Task: estimate the rev-vdW-DF2 result for NbBr5 (P-1).
Answer: lattice parameter along the a axis 6.493 Å, lattice constant b 7.071 Å, length of lattice vector c 9.621 Å, unit cell angle ∠(b, c) 108.92 °, β angle 90.86 ° and lattice angle γ 116.20 °

Q: What does PBE give for AgNbO3 (silver metaniobate) (Pbcm)?
A: The ΔH_f is -1.8 eV/atom.

Task: estimate the HSE06 result for Cs2AgBiBr6 (caesium silver bismuth bromide) (Fm-3m).
Answer: highest Γ phonon frequency (with NAC) 171 cm⁻¹

As measured, TlGaTe2 (I4/mcm) has a band gap of 0.84 eV (thermal gap from electrical transport).
Task: estimate the BEEF-vdW result for TlGaTe2 (I4/mcm).
Answer: theoretical band gap 0.7 eV

Task: estimate the r2SCANh result for spinel manganese thiochromite (Fd-3m).
Answer: Debye temperature θ_D 404 K

Q: What does r2SCAN0 give for inverse spinel cobalt gallate (Imma)?
A: The ΔH_f is -2.1 eV/atom.

Measurements on MgS (Fm-3m) find a highest zone-centre phonon of 240 cm⁻¹ (infrared spectroscopy).
Task: estimate the PBE result for rock-salt magnesium monosulfide (Fm-3m) (remark: without LO-TO splitting).
Answer: highest optical phonon frequency at Γ 223 cm⁻¹

Task: estimate the revPBE result for rock-salt barium monoselenide.
Answer: stiffness matrix element C33 70.8 GPa, stiffness matrix element C44 15.7 GPa and stiffness matrix element C66 15.7 GPa

Q: What does r2SCAN0 give for Cs2W3O9(TeO3) (P63)?
A: The ε(0) is 20.

Task: estimate the revPBE result for L12 NbRh3.
Answer: stiffness matrix element C33 385 GPa, stiffness matrix element C44 175 GPa and stiffness matrix element C66 175 GPa

As measured, ZrSnS3 (Pnma) has a = 9.188, b = 3.717, c = 13.839 Å (diffraction, on the paper's own axes).
Q: What does LDA give for ZrSnS3 (Pnma)?
A: The lattice parameter along the a axis is 9.065 Å, the lattice constant b is 3.663 Å and the length of lattice vector c is 13.399 Å.

In the lab, HoVO4 (I41/amd) shows a = 7.121, c = 6.293 Å.
Q: What does BEEF-vdW give for zircon-type holmium vanadate?
A: The lattice parameter along the a axis is 7.189 Å and the length of lattice vector c is 6.324 Å.

Task: estimate the PBE result for vacancy-ordered double perovskite Rb2SnBr6 (Fm-3m).
Answer: ΔH_f -1.2 eV/atom

Measurements on K2Zn(CN)4 (Fd-3m) find a = 12.54 Å (spinel).
Q: What does B3LYP give for cyanospinel zinc potassium cyanide?
A: The lattice parameter along the a axis is 12.724 Å.

Measurements on LaNi (Cmcm) find a = 3.907, b = 10.81, c = 4.396 Å (on the paper's own axes).
Q: What does LAK give for LaNi (Cmcm)?
A: The lattice parameter along the a axis is 3.907 Å, the lattice constant b is 11.414 Å and the length of lattice vector c is 4.423 Å.

Q: What does PBEsol give for chalcopyrite zinc silicon diphosphide (I-42d)?
A: The volume per atom is 19 Å^3/atom.

In experiments on BiCdO2Cl (P21/m), the volume is 18.65 Å³/atom (293 K, diffraction).
Q: What does r2SCAN+D3 give for BiCdO2Cl (P21/m)?
A: The volume per atom is 19 Å^3/atom.

Task: estimate the r2SCAN0 result for MnSO4 (Cmcm).
Answer: theoretical direct gap E_g^dir 7.66 eV

As measured, Ba2GaSe4 (P21/c) has a band gap of 1.63 eV (UV/vis/NIR diffuse reflectance).
Q: What does AM05 give for Ba2GaSe4 (P21/c)?
A: The theoretical direct gap E_g^dir is 1.09 eV.

Q: What does HSE06 give for K2Hg3Sn2S8 (Aea2) (lattice parameters and atomic positions from r2SCAN+rVV10)?
A: The theoretical direct gap E_g^dir is 2.89 eV.

In experiments on Cu2ZnSnSe4 (kesterite, I-4), the band gap is 1.05 eV (300 K, direct).
Q: What does LDA give for Cu2ZnSnSe4 (I-42m)?
A: The theoretical band gap is 0.0 eV.

Task: estimate the r2SCANh result for CrC6O6 (chromium carbonyl) (Pnma).
Answer: ΔH_f -0.7 eV/atom

Q: What does revPBE give for Pt2B (P63/mmc)?
A: The ΔH_f is -0.2 eV/atom.

In experiments on Nb2CAs (P63/mmc), the bulk modulus is 224 GPa (MAX phase).
Task: estimate the vdW-DF3-opt2 result for Nb2CAs MAX phase.
Answer: bulk modulus B 214 GPa

When Mg(OH)2 (P-3m1) is measured, the formation enthalpy is -924.3 kJ/mol (at 298 K).
Task: estimate the PBE+D3 result for brucite (MDH).
Answer: ΔH_f -1.8 eV/atom

Experiment gives CaMgSi2O6 (C2/c) a shear modulus of 67 GPa (clinopyroxene, 298 K), a Young's modulus of 170 GPa (diopside, sintered bioceramic) and a Poisson's ratio of 0.26 (diopside, polycrystal, quasi-isotropic average).
Q: What does SCAN give for calcium magnesium disilicate diopside?
A: The isotropic shear modulus is 73.9 GPa, the effective isotropic Young modulus Y is 183 GPa, the aggregate Poisson's ratio is 0.240, the stiffness matrix element C11 is 218 GPa, the stiffness matrix element C12 is 77.6 GPa and the stiffness matrix element C13 is 60.8 GPa.

Task: estimate the vdW-DF3-opt2 result for BSb (F-43m).
Answer: lattice parameter along the a axis 5.251 Å

Experiment gives BaCuSeF (P4/nmm) a = 4.239, c = 9.122 Å.
Task: estimate the MS2 result for BaCuSeF (P4/nmm).
Answer: lattice parameter along the a axis 4.196 Å and length of lattice vector c 9.123 Å

Q: What does r2SCAN+D3 give for rhombohedral B4C (R-3m)?
A: The ε_∞ is 7.84.

Experimentally, Mg2SiO4 (Pnma) has a shear modulus of 81.4 GPa (forsterite), a Young's modulus of 201.39 GPa (forsterite) and a Poisson's ratio of 0.239 (orthorhombic, polycrystal, 293 K, isotropic average from single-crystal data).
Q: What does revPBE give for forsterite (Mg2SiO4) (Pnma)?
A: The isotropic shear modulus is 68.9 GPa, the effective isotropic Young modulus Y is 171 GPa, the aggregate Poisson's ratio is 0.241, the stiffness matrix element C11 is 172 GPa, the stiffness matrix element C12 is 62.4 GPa and the stiffness matrix element C13 is 54.2 GPa.

In the lab, BaSO4 (Pnma) shows a formation enthalpy of -1473.2 kJ/mol (298 K).
Q: What does MACE-MPA-0 (a learned potential that was trained on PBE), at its own relaxed structure and not DFT's give for baryte (barium sulphate)?
A: The ΔH_f is -2.2 eV/atom.

In the lab, InP (F-43m) shows a bulk modulus of 71 GPa (cubic).
Task: estimate the RPA result for zinc-blende InP (F-43m) (on the r2SCAN+rVV10 structure).
Answer: bulk modulus B 73 GPa